Simulation summary

At the PBE level, GePb3 (space group P-4m2) shows a density of states within about 0.2 eV of the Fermi energy of 0.323 states/eV per atom.

At the LAK level, TiGe (space group F-43m) shows an average volume per atom of 26.3 Å³/atom.

At the PBEsol level, LuBiGa2O6 (space group P-3m1) (remark: doubtful) shows a calculated E_g^dir of 2.289 eV.

At the PBE+D4 level, ordered Hg0.5Zn0.5Te (space group P-4m2) shows an average volume per atom of 31.9 Å³/atom.

According to PBEsol, α′-CoFe has a Debye temperature from elastic wave velocities of 504.1 K.

At the LDA level, gallium monophosphide (space group R-3m) (remark: doubtful) shows a static dielectric constant κ of 13.6. Experiment gives GaP (zincblende, F-43m) a static permittivity of 11.1 (300 K).

At the rigid-ion Morse (force field) level, ordered Sn0.5Si0.5O2 (space group Pmn21) shows an average volume per atom of 10.1 Å³/atom.

According to MACE-MPA-0 (machine-learned potential), triiron carbide (space group Cmcm) (at 6 GPa) has an average volume per atom of 9.1 Å³/atom. Experimentally, Fe3C (Pnma) at ambient pressure has a volume of 9.69 Å³/atom (240 K, diffraction).

At the PBEsol level, BAlN2 (space group P-4m2) (-1.5% biaxial strain in the (001) plane) shows a strain energy per atom of 6.305 meV per atom and an avg. in-plane stress (+ = tension) of -7.825 GPa.

At the PBEsol level, Zn5HgSe2Te4 (space group P3m1) (on the lattice of Cd5HgSe2Te4) shows a calculated bandgap energy of 0.00 eV.

According to PBEsol, NiAs-type NbS (space group P63/mmc) (+3% biaxial strain in the (0001) plane) (remark: without LO-TO splitting) has an ω_max(Γ) of 382 cm^-1.

At the PBE level, BaCrSb2 (space group I4/mmm) (+2.4% uniaxial strain along [100], other dimensions held) shows a density of states within about 0.2 eV of the Fermi energy of 0.788 states/eV per atom, a largest single-site spin moment (m_max) of 3.318 Bohr magnetons, a strain energy per atom of 3.044 meV per atom and a longitudinal stress in uniaxial tension (+) or compression (−) of 1.397 GPa.

At the r2SCAN+rVV10 level, TiW2MoS8 (space group P3m1) shows a density of states within about 0.4 eV of the Fermi energy of 0.114 states/eV per atom.

According to r2SCAN, Sc2GaAlO6 (space group P-6m2) has a hole conductivity effective mass (directional harmonic mean) of 1.157 m0.

According to PBE+D3(BJ), AlB3N4 (space group Imm2) (at 2 GPa) has a lattice parameter a of 2.632 Å, a unit-cell parameter b of 12.11 Å, a length of lattice vector c of 4.702 Å, a mass per unit volume of 2.559 g/cm^3, a mean nearest-neighbour distance of 1.497 Å and a shortest B–neighbor distance in the first coordination shell of 1.364 Å.

At the PBEsol level, Ti3Ir3GeSi2 (space group P-6) (+1% biaxial strain in the (0001) plane) shows a calculated bandgap energy of 0.00 eV.